DFT results

HSE06@PBE predicts that ordered Hf0.5Zr0.5SSe (space group Pm, #6) (+2.4% uniaxial strain along [010], other dimensions held) has a calculated band gap of 1.35 eV.
PET-MAD-S 1.6 (machine-learned potential) predicts that c-TiS2 has a longitudinal speed of sound in a polycrystal of 5.519 km/s, a transverse speed of sound in a polycrystal of 3.241 km/s and an elastic Debye temperature of 396.7 K. Measurements on TiS2 (P-3m1) find a Debye temperature of 234 K (calorimetric, from T^3 term below 7 K, low-temperature heat capacity).
optB86b-vdW gives VNbS4 (space group P-6m2, #187) (-1.2% biaxial strain in the (0001) plane) a magnetic moment of 0.16 μB per atom.
PET-OMat-S (machine-learned potential) predicts that ZrMo3Fe3Ge6 (space group Cmm2, #35) (remark: not the ground state) has a bulk modulus of 158 GPa.
DFT-PBEsol gives ZrHfC2 (space group Pmmn) a density of states within about 0.2 eV of the Fermi level of 0.145 states/eV per atom.
DFT-PBEsol predicts that MnCoPtNi (space group Imma, #74) has a calculated band gap of 0.00 eV.
EAM (force field) gives PtCu2Al (space group Cmmm, #65) (remark: doubtful: it relaxed to a cell whose proportions differ from the given one's by over 8%) a lowest optical phonon at the zone centre (negative if imaginary) of 70.12 cm⁻¹.
DFT-r2SCAN gives Sn6PbSi3 (space group Cm, #8) (-1.5% uniaxial strain along [100]) a lattice constant a of 22.52 Å, a lattice constant b of 4.432 Å, a lattice constant c of 6.317 Å, a density of 5.484 g/cm³, a mean distance to the nearest neighbour of 2.586 Å and a shortest distance from Pb to its first shell of neighbours of 2.697 Å.
DFT (LDA) gives Sr3Hf2RuO9 (space group P4/mmm, #123) (on the lattice of Sr3Ti2RuO9) a magnetic moment of 0.00 μB per atom.
DFT-PBE gives AgCuCl2 (space group P3m1, #156) (+2.4% biaxial strain in the (0001) plane) a lattice constant a of 4.033 Å, a lattice constant c of 6.754 Å, a density of 4.230 g/cm³, a mean distance to the nearest neighbour of 2.415 Å, a shortest distance from Cl to its first shell of neighbours of 2.335 Å and a longest distance from Cl to its first shell of neighbours of 2.576 Å.
DFT-PBE gives GaAl2P3 (space group I-4m2, #119) (on the lattice of GaAl2As3) a hole mass (harmonic mean over directions) of 0.240 m_e.
DFT-PBEsol predicts that ordered Mg0.25Cd0.25Zn0.5O (space group Pm, #6) has a lattice constant a of 5.671 Å, a lattice constant b of 3.318 Å, a lattice constant c of 5.727 Å, a density of 5.114 g/cm³ and a mean distance to the nearest neighbour of 1.982 Å.
DFT (LDA) predicts that an atomically thin sheet of TiSSe has a work function of 5.66 eV.
EAM (force field) predicts that MgAg (space group R-3m, #166) (-4.5% biaxial strain in the (0001) plane) (remark: doubtful: it relaxed to a cell whose proportions differ from the given one's by over 8%) has a volume of 18.3 Å³ per atom. When unstrained MgAg (Pm-3m) is measured, the volume is 17.64 Å³/atom (diffraction).
PET-OMAD-S (machine-learned potential) predicts that Cu3PS4 (space group Pm, #6) (+1.6% biaxial strain in the (001) plane) has an energy relative to the unstrained cell of 3.976 meV/atom and a mean in-plane stress, positive in tension of 2.282 GPa.
DFT-PBEsol predicts that Li2HfF6 (space group P-31m, #162) has a static dielectric constant of 8.7.
DFT (LDA) gives CuGeSb2S5 (space group P3m1) (+1% biaxial strain in the (0001) plane, other dimensions held) a calculated band gap of 0.00 eV.
rigid-ion Morse (force field) gives Sr2CaTi3O9 (space group Cmmm, #65) (+1% uniaxial strain along [010]) a volume of 11.9 Å³ per atom.
DFT-PBE gives zincblende CdS a bulk modulus of 53 GPa. Experiment gives CdS (P63mc) a bulk modulus of 59 GPa.
RPBE gives TaWMo2P4 (space group Pmm2) (+1.6% biaxial strain in the (001) plane, other dimensions held) a density of states within about 0.2 eV of the Fermi level of 0.405 states/eV per atom, an energy relative to the unstrained cell of 12.52 meV/atom and a mean in-plane stress, positive in tension of 7.923 GPa.
PET-OMat-S (machine-learned potential) gives ThSbTe (space group P4/nmm) an elastic constant C44 of 31.85 GPa, a Poisson's ratio (Hill average) of 0.290, a longitudinal speed of sound in a polycrystal of 3.612 km/s, a transverse speed of sound in a polycrystal of 1.966 km/s and an elastic Debye temperature of 209.7 K.
r2SCAN+SOC predicts that Ta2CSi (space group Pmmn, #59) (remark: doubtful: it includes the strain energy of another functional's geometry) has a formation energy of -0.35 eV per atom.
PBE+D3(BJ) gives ordered W0.5Mo0.5Se2 (space group P-6m2, #187) (+1.6% biaxial strain in the (0001) plane) a hole mass (harmonic mean over directions) of 0.788 m_e, an energy relative to the unstrained cell of 6.746 meV/atom and a mean in-plane stress, positive in tension of 3.422 GPa.
DFT-PBEsol gives Ba2LaCu3O7 (space group Pmmm, #47) (+3% biaxial strain in the (001) plane) (remark: doubtful) a density of states within about 0.4 eV of the Fermi level of 0.416 states/eV per atom and an energy relative to the unstrained cell of 18.27 meV/atom.
DFT-PBEsol gives Sr2HfTiO6 (space group P4/mmm) (+3% uniaxial strain along [100]) a volume of 13.0 Å³ per atom.
PET-OMAD-S (machine-learned potential) gives ordered Hg0.5Zn0.5Se0.25Te0.75 (space group Pm, #6) a volume of 29.7 Å³ per atom.
DFT-PBEsol predicts that ordered Hf0.5Zr0.25Ti0.25S2 (space group P-42m, #111) (remark: doubtful) has a hole mass (harmonic mean over directions) of 0.792 m_e.
PBE0@PBE predicts that chalcopyrite AgGaSe2 (+0.8% uniaxial strain along [100]) has a calculated band gap of 1.90 eV. When unstrained AgGaSe2 (I-42d) is measured, the band gap is 1.83 eV.
PET-OMAD-S (machine-learned potential) predicts that ordered HgSe0.5Te0.5 (space group P-4m2, #115) has an elastic constant C44 of 16.86 GPa, a Poisson's ratio (Hill average) of 0.373, a longitudinal speed of sound in a polycrystal of 2.785 km/s, a transverse speed of sound in a polycrystal of 1.251 km/s and an elastic Debye temperature of 132.8 K.
HSE06@PBE gives Mg2PBr (space group R3m, #160) (-2% biaxial strain in the (11-20) plane) a calculated band gap of 1.08 eV.
DFT-PBEsol gives HfVN2 (space group P4/mmm, #123) (spins alternating (001) planes) a magnetic moment of 0.00 μB per atom.
DFT (LDA) predicts that R8 Ge has a calculated band gap of 0.00 eV.